Q: What does DFT-r2SCAN give for Li$_{2}$SiN$_{2}$ (space group I-42d)?
A: The density is 2.53 g/cm³ and the cohesive energy is 4.60 eV/atom.

Task: estimate the DFT-PBEsol result for RaCa(CO$_{3}$)F$_{2}$ (space group P6$_{3}$/mmc).
Answer: formation energy -2.89 eV per atom

Task: estimate the DFT-r2SCAN result for Ti$_{2}$Fe$_{2}$GeSi (space group Pmc2$_{1}$).
Answer: net magnetic moment 0.67 μB per atom

Q: What does r2SCAN+D4 give for ThAsI (space group R-3m)?
A: The density is 6.61 g/cm³ and the energy above competing phases is 141 meV/atom.

Q: What does r2SCAN+rVV10 give for Cs2CdPdF6 (space group Fm-3m)?
A: The shear modulus is 31 GPa and the Young's modulus is 82 GPa.

Task: estimate the DFT-r2SCAN result for Ni$_{3}$Sb$_{4}$O$_{6}$F$_{6}$ (space group I-43m).
Answer: density 5.48 g/cm³, energy above competing phases -28 meV/atom and cohesive energy 4.28 eV/atom
As measured, it has a density of 5.501 g/cm³ (cubic, X-ray density).

Q: What does DFT-PBE give for monoclinic hafnium dioxide (space group P2$_{1}$/c) (ISPIN = 1)?
A: The volume is 11.8 Å³ per atom.
In the lab, HfO2 (P21/c) shows a volume of 11.53 Å³/atom (diffraction).

Q: What does DFT-r2SCAN give for yttrium orthoniobate (YNbO$_{4}$) (space group I4$_{1}$/amd)?
A: The density is 4.67 g/cm³, the energy above competing phases is 121 meV/atom and the cohesive energy is 6.99 eV/atom.
In the lab, YNbO4 (C2/c) shows a density of 5.52 g/cm³.